## La3FeAl2O9 [P4/mmm], -3% biaxial strain in the (001) plane
MACE-MPA-0 (machine-learned potential) results
cell volume per atom: 11 Å^3/atom

## wurtzite magnesium oxide
GGA-PBEsol results
cell volume per atom: 12 Å^3/atom
observed: MgO (Fm-3m): volume = 9.34 Å³/atom (300 K, diffraction)

## Sn5Si3 [#1], -0.8% equibiaxial strain in (001)
GGA-PBEsol results
cell volume per atom: 25 Å^3/atom

## WMo3S8 [#44], +3% equibiaxial strain in (010)
PBE+D3(BJ) results
cell volume per atom: 18 Å^3/atom